Calculated properties

hcp Fe in #194, shear strain of +2.4% between the [11-20] and [1-100] directions / mBEEF / electronic DOS in a window of about ±0.2 eV centered on the Fermi energy 1.139 states/eV per atom / mean carrier speed at the Fermi energy 3.740 10⁵ m/s / E(ε) − E(0) 3.147 meV atom⁻¹ / tangential stress 4.824 GPa
SrZrO3 in R3c, on the lattice of SrTiO3 / HSE06+BSE / refractive index at λ = 589 nm from the Bethe–Salpeter equation 2.109
Hf2AlC in #194, lattice fixed to that of Ta2AlC / HSE / electronic DOS in a window of about ±0.2 eV centered on the Fermi energy 0.274 states/eV per atom / G_VRH 155.6 GPa / E_VRH 387.2 GPa / C11 458.2 GPa / C12 138.7 GPa / C13 163.1 GPa
SrNiCoSn2 in #129, under biaxial strain of +1% in the (001) plane / r²SCAN / electronic DOS in a window of about ±0.2 eV centered on the Fermi energy 0.819 states/eV per atom / E(ε) − E(0) 0.898 meV atom⁻¹ / mean in-plane stress (negative in compression) 0.871 GPa
PdAuCu2In8 in #139 / PET-OMat-S (machine-learned potential) / compression modulus 58 GPa
cubic BaTiO3 in #221, under biaxial strain of -2.4% in the (001) plane / rigid-ion Morse (force field) / E(ε) − E(0) 10.41 meV atom⁻¹ / mean in-plane stress (negative in compression) -5.632 GPa
Ag8In3Sn in R3m, +3% uniaxial strain along [0001] / r²SCAN / lattice parameter a 5.508 angstrom / cell parameter along the c axis 27.92 angstrom / theoretical density 9.005 g/cm3 / average nearest-neighbor distance ⟨dNN⟩ 2.917 angstrom / shortest In–neighbor distance in the first coordination shell 3.216 angstrom / longest In–neighbour distance in the first coordination sphere 3.488 angstrom
Nb4Mo3Ni2 in #164, -2.25% [1-100] uniaxial strain / SevenNet-l3i5 (machine-learned potential) / cell volume per atom 16 Å³/atom
Ti4O5 in #87, under biaxial strain of +2% in the (100) plane / PET-OMat-S (machine-learned potential) / cell volume per atom 10 Å³/atom
Ba2Mg2PBiO in #8 / SG4 (remark: doubtful) / directional harmonic mean hole mass ⟨1/mh*⟩⁻¹ 0.296 m_e
Ir2As3N in P21 / HSE / theoretical lowest direct bandgap 0.931 eV
MgCo2Zn3Si2 in #156 / PET-OMat-S (machine-learned potential) / C44 70.23 GPa / ν_VRH 0.236 / polycrystalline longitudinal elastic wave velocity vl 5.945 km s⁻¹ / speed of sound (shear waves, polycrystal) 3.494 km s⁻¹ / Debye temperature (elastic) 479.5 K
La4Zn4InSn3 in #6 / PET-OMat-S (machine-learned potential) / cell volume per atom 26 Å³/atom
MgMoO4 in #88 / GGA-PBEsol / cell volume per atom 11 Å³/atom [measured: MgMoO4 (C2/m): volume 13.23 Å³/atom (293 K, diffraction)]
Sr2Cr2O5 in Pmmm / PET-OMat-S (machine-learned potential) / lowest zone-center optical phonon frequency (negative if imaginary) -85.44 cm^-1
HfTi4N5 in #139, +1.5% [110] uniaxial strain / HSE / electronic DOS in a window of about ±0.2 eV centered on the Fermi energy 0.337 states/eV per atom / E(ε) − E(0) 3.672 meV atom⁻¹ / stress along the uniaxial loading direction (positive for tension) 7.391 GPa